Task: estimate the r²SCAN result for CeScCdH7 (C2/m).
Answer: ΔH_f -0.40 eV atom⁻¹

Q: What does r²SCAN give for HfMo4C5 (P63/mmc)?
A: The ΔH_f is -0.31 eV atom⁻¹.

Task: estimate the r2SCAN+rVV10 result for Nb2S5 (Pmma).
Answer: ΔH_f -1.06 eV atom⁻¹

Task: estimate the r2SCAN+rVV10 result for Ti2SeS2 (Cc).
Answer: ΔH_f -1.58 eV atom⁻¹

Q: What does PBEsol give for In5Ge3 (P-4m2)?
A: The ΔH_f is 0.03 eV atom⁻¹.

Task: estimate the r²SCAN result for Ni2Pd6Sb (C2/m).
Answer: ΔH_f -0.16 eV atom⁻¹

Q: What does r²SCAN give for ThCo (I41/amd)?
A: The ΔH_f is -0.16 eV atom⁻¹.

Task: estimate the r²SCAN result for MoFe2Ru3 (R-3m).
Answer: ΔH_f 0.07 eV atom⁻¹

Task: estimate the r2SCAN+U result for YCu3AlTc3O12 (R-3).
Answer: ΔH_f -1.95 eV atom⁻¹

Q: What does r²SCAN give for FeRu3Al2 (P-3m1)?
A: The ΔH_f is -0.50 eV atom⁻¹.

Task: estimate the r2SCAN+rVV10 result for Cu5BO3Se (P1).
Answer: ΔH_f -0.86 eV atom⁻¹

Q: What does r²SCAN give for ZnGeO2 (Pca21)?
A: The ΔH_f is -1.45 eV atom⁻¹.

Task: estimate the r²SCAN result for Sr2Cu3Co2N3 (Cmcm).
Answer: ΔH_f -0.15 eV atom⁻¹

Task: estimate the r²SCAN result for Fe3Pd2Pt (Cmmm).
Answer: ΔH_f -0.20 eV atom⁻¹

Q: What does r²SCAN give for Nb6C (P21/m)?
A: The ΔH_f is -0.22 eV atom⁻¹.

Task: estimate the r²SCAN result for Mn4Pd3Zn (Pmmm).
Answer: ΔH_f -0.39 eV atom⁻¹

Task: estimate the r2SCAN+rVV10 result for BiSnCl5 (Pca21).
Answer: ΔH_f -1.22 eV atom⁻¹

Task: estimate the r2SCAN+rVV10 result for HfTiSbSe6 (C2/m).
Answer: ΔH_f -0.98 eV atom⁻¹

Task: estimate the r2SCAN+U result for Ti2WO6 (Pmn21).
Answer: ΔH_f -2.85 eV atom⁻¹

Q: What does r²SCAN give for NaCa2Se (R-3m)?
A: The ΔH_f is -1.12 eV atom⁻¹.

Q: What does r²SCAN give for CoPdGe (Cmcm)?
A: The ΔH_f is -0.20 eV atom⁻¹.

Task: estimate the r2SCAN+rVV10 result for Os2HfSn (Fm-3m).
Answer: ΔH_f -0.34 eV atom⁻¹

Task: estimate the r²SCAN result for HfMn2Be3 (P6/mmm) (spin-restricted).
Answer: ΔH_f 0.12 eV atom⁻¹

Task: estimate the r²SCAN result for calcium nitride (R-3m).
Answer: ΔH_f -0.61 eV atom⁻¹
When Ca3N2 (Ia-3) is measured, the formation enthalpy is -431 kJ/mol, or -0.893 eV/atom (298 K, Barin thermochemical tables).

Task: estimate the r2SCAN+U+rVV10 result for α-PbO2-type SnO2 (Pbcn) (no spin).
Answer: ΔH_f -1.98 eV atom⁻¹
Experiment gives SnO2 (rutile, P42/mnm) a formation enthalpy of -2.006 eV/atom.

Q: What does r2SCAN+rVV10 give for Sn2SiTe6 (Cm)?
A: The ΔH_f is -0.15 eV atom⁻¹.

Task: estimate the r2SCAN+rVV10 result for Al2HfSe5 (C2/m).
Answer: ΔH_f -1.17 eV atom⁻¹

Q: What does r²SCAN give for Ag4CdFe2SnO8 (C2/m)?
A: The ΔH_f is -1.07 eV atom⁻¹.

Task: estimate the HSE06+D3 result for IrV2O7 (C2/c).
Answer: ΔH_f -1.76 eV atom⁻¹

Task: estimate the HSEsol result for CsBPO4F (P3).
Answer: ΔH_f -2.65 eV atom⁻¹

Task: estimate the r2SCAN+U+rVV10 result for CrRuF8 (P-1).
Answer: ΔH_f -2.26 eV atom⁻¹

Task: estimate the r2SCAN+U result for Cd2CoO4 (Fd-3m).
Answer: ΔH_f -1.05 eV atom⁻¹